Calculated properties

We ran r²SCAN+rVV10 on the Li3Sn4Se8(10-11) surface [R-3m] and found that its E_surf is 0.39 J m-2.
When Co9Ge4B2 [I-42m] is calculated with r²SCAN+DMFT at 600 K with a fixed double counting (remark: with mostly assumed scattering), the κ_el (DMFT, PM phase, T = 600 K) is 16.3 W/(m K).
We ran r²SCAN+rVV10 on GaC3NH12 [R3m] and found that its volumetric mass density is 1.41 g cm⁻³, its E_compound − E_competing phases is 191 meV atom⁻¹ and its cohesive energy per atom is 3.58 eV/atom.
In the lab, Cs2PtC2 (P-3m1) shows a volume of 28.71 Å³/atom (diffraction). We ran r2SCAN on Cs2PtC2 [P-3m1] and found that its V/N is 29.2 Å³/atom.
When beta-NaFeO2-type zinc germanium nitride is calculated with an optimally tuned hybrid (PBE-based), the SR exact-exchange weight from optimal tuning is 22.3 % and the spread Ω of the Wannier function used in the optimal tuning is 1.45 Å².
When hexagonal La2O2S [P-3m1] is calculated with r2SCAN, the static dielectric constant ε_0 is 16.0.
We ran r2SCAN on Ga2GeTe [I-42d] and found that its V/N is 26.5 Å³/atom.
We ran r²SCAN, for the best-conducting or the mean polarisation on CaPtGe [Pnma] (remark: above a zero of ε1 at 2.65 eV that is too damped to count) and found that its ħω_p of the lowest plasmon (most conductive polarisation or polarisation average) is 13.74 eV.
We ran G₀W₀@r²SCAN on BaP8 [P-1] and found that its G0W0 onset of fast impact ionisation for electrons is 4.4 eV, its one-shot GW band gap adopted for the impact-ionization rate calculation is 1.56 eV, its hole energy at the onset of rapid impact ionization from G₀W₀ is 4.2 eV and its hot-electron lifetime 15 eV above the conduction band edge (G0W0) is 0.45 fs.
When Mg3MoN4 [Pmn21] is calculated with HSE06, the calculated electronic band gap is 4.34 eV.
When Ca2Ru3CuGe4 [P-4m2] is calculated with Meep, on r²SCAN, the 193 nm extinction ratio as a wire-grid polarizer is 22.7 dB and the pass-axis transmittance of the wire grid at 193 nm is 28 %.
When Sr3ScRhO6 [R-3c] is calculated with BSE on r²SCAN, the O K-edge XLD is 1.06 Mb and the BSE core-exciton binding energy of the first O K-edge peak is 2.2 eV.